formula & space group & case & method & calculated band gap [eV] & observed \\
\hline
Pb₃Se₄Zn & R3̄m, #166 & - & HSE06 & 0.55 & - \\
Br₂CSe₄ & Pna2₁, #33 & 1 GPa & TASK & 1.98 & - \\
Ruddlesden-Popper Sr2TiO4 & I4/mmm & - & HSE06 & 3.50 & band gap = 3.52 eV (powder, 295 K, diffuse reflectance) \\
Bi₃InSe₆ & R3m, #160 & - & HSE06+D3(BJ) & 0.98 & Bi1.5In0.5Se3 (alloy, R-3m): band gap = 0.6 eV (film, optical) \\